DFT results

formula & space group & system & functional & remark & result & experimental value \\
\hline
wurtzite CdS & - & - & PBE & - & GH 17.13 GPa; E_VRH 46.47 GPa; second-order elastic constant C11 78.09 GPa; second-order elastic constant C12 44.90 GPa; second-order elastic constant C13 37.95 GPa & shear modulus = 15 GPa, Young's modulus = 42 GPa, C11 = 90.7 GPa, C12 = 54 GPa, C13 = 47.3 GPa (greenockite, single crystal, 298 K) \\
tetragonal TlReS₄ & I4₁/amd, tetragonal & external pressure of 1 GPa & revTPSS & - & average volume per atom 29 A^3/atom & - \\
monoclinic ordered Al₀.₅In₁.₅O₃ & Cm, monoclinic & lattice fixed to that of AlGa₃O₆ & PBEsol & - & electron effective mass m* 0.21 mₑ & - \\
orthorhombic Ba₂YInSe₅ & Cmc2₁, orthorhombic & +3% (001) biaxial strain & r²SCAN & - & d_max from Se to its first coordination shell 2.990 Å; εzz (z normal to the (001) plane) -2.776 % & - \\
cubic Au₃In & Pm-3m, cubic & - & LDA & - & average volume per atom 18 A^3/atom & Au3In (Pmmn): volume = 17.98 Å³/atom (diffraction) \\
trigonal Zn₂Cr₂Ti₂O₉ & P-3c1, trigonal & - & PBE+U & - & enthalpy of formation -2.6 eV per atom & - \\
orthorhombic SrSnO3 & Pnma & - & PBE0 & - & calculated band gap 4.2 eV & band gap = 4.0 eV (approximate value) \\
Na4SnO3 & Cc & -1.6% biaxial strain in the (100) plane & PBEsol & - & electron effective mass m* 1.42 mₑ & - \\
tetragonal ScSi₂TaO₈ & I-4m2, tetragonal & - & optB86b-vdW & - & direction-averaged hole mass mh (harmonic mean) 2.574 mₑ & - \\
orthorhombic FeCoF₄ & Cmmm, orthorhombic & under uniaxial strain of -0.8% in the [010] direction & SCAN & - & magnetic moment 0.2 μB per atom & - \\
hexagonal SiC & P6₃/mmc, hexagonal & - & GFN1-xTB (tight binding) & - & incompressibility 198 GPa & SiC (zinc blende (3C, beta), F-43m): bulk modulus = 225 GPa (quoted earlier experiment) \\
orthorhombic HfV₄N₅ & Immm, orthorhombic & lattice fixed to that of HfTi₄N₅ & PBE & - & mean density of states in a window of roughly ±0.2 eV centred on EF 0.773 states/eV per atom & - \\
tetragonal Fe & I4/mmm, tetragonal & - & PBEsol & - & average volume per atom 10 A^3/atom & Fe (Im-3m): volume = 11.64 Å³/atom (10 K, diffraction) \\
NaNbN2 & R-3m & +3% biaxial strain in the (0001) plane, other dimensions held & r²SCAN & doubtful & direction-averaged hole mass mh (harmonic mean) 0.332 mₑ & - \\
orthorhombic ordered NiGe₀.₂₅Si₀.₇₅ & Pmc2₁, orthorhombic & - & PBEsol & - & average volume per atom 12 A^3/atom & - \\
trigonal Cd₂SbBr & P3m1, trigonal & external pressure of 8 GPa & PBE+D3(BJ) & - & average volume per atom 25 A^3/atom & - \\